| Compound | Space group | System | experimental value | Functional | Remark | Result |
|---|---|---|---|---|---|---|
| AlWO4 | C2/m, no. 12 | -2% (001) biaxial strain | - | HSE06 hybrid DFT | - | theoretical electronic band gap 2.3 eV |
| Mo3Ta | Fm-3m, no. 225 | - | - | PET-OMat-S (machine-learned potential) | - | volume 16 Å3/atom |
| germanium disulfide | P3121, no. 152 | +1.5% biaxial strain parallel to (0001), zero out-of-plane strain | - | DFT (PBEsol) | - | frequency of the lowest Γ-point optical mode (negative values denote imaginary frequencies) 41.78 1/cm |
| ordered Nb0.5Ta0.5S1.5Se0.5 | P3m1, no. 156 | - | - | r2SCAN+rVV10 | - | frequency of the lowest Γ-point optical mode (negative values denote imaginary frequencies) 28.14 1/cm |
| IrNaS2 | P-3m1, no. 164 | - | - | r2SCAN meta-GGA | - | formation energy per atom -0.9 eV atom⁻¹ |
| CdPb2Zn2Se5 | R3m | - | - | DFT-LDA | - | theoretical minimum direct band gap 1.056 eV |
| Al2InSe3 | C2/m, no. 12 | same cell size and shape as InAl2Te3 | - | rVV10 | without LO-TO splitting | highest Γ-point phonon frequency 354 1/cm |
| WO3 | Pbcn | at 3 GPa | WO3 (P21/c) at ambient pressure: volume = 13.24 Å³/atom (diffraction) | r2SCAN+rVV10+SOC | - | volume 13 Å3/atom |
| Ga3NAs2 | I-4m2 | +1% biaxial strain in the (001) plane | - | DFT (PBEsol) | without LO-TO splitting | highest Γ-point phonon frequency 424 1/cm |
| Ga2Hf6C | P4/mmm, no. 123 | - | - | r2SCAN-L | - | theoretical electronic band gap 0.0 eV |
| Zn2C | P63/mmc, no. 194 | - | - | PBEsol+D3(BJ) | - | formation energy per atom 1.0 eV atom⁻¹ |
| ZnAl2Se2S2 | P2 | - | - | DFT (PBEsol) | - | volume 22 Å3/atom |
| Ga2MgSe2Te2 | C2, no. 5 | - | - | DFT (PBEsol) | - | bulk modulus 33 GPa |
| Ga2ScLa | P4/mmm, no. 123 | +1% uniaxial strain parallel to [001] | - | DFT (PBEsol) | - | frequency of the lowest Γ-point optical mode (negative values denote imaginary frequencies) 88.48 1/cm |
| ordered Ag2SnSe0.5S1.5Te | P1, no. 1 | - | - | r2SCAN meta-GGA | - | average distance from S to its 4 nearest neighbors 2.507 angstrom |
| 2H-tantalum disulfide | P63/mmc, no. 194 | +3% [11-20] uniaxial strain, lateral dimensions fixed | - | HSE06+D3(BJ) | - | electronic DOS in a window of about ±0.2 eV centered on the Fermi energy 0.614 states/eV per atom; strain energy 10.62 meV/atom; σ (uniaxial, tension positive) 6.280 GPa |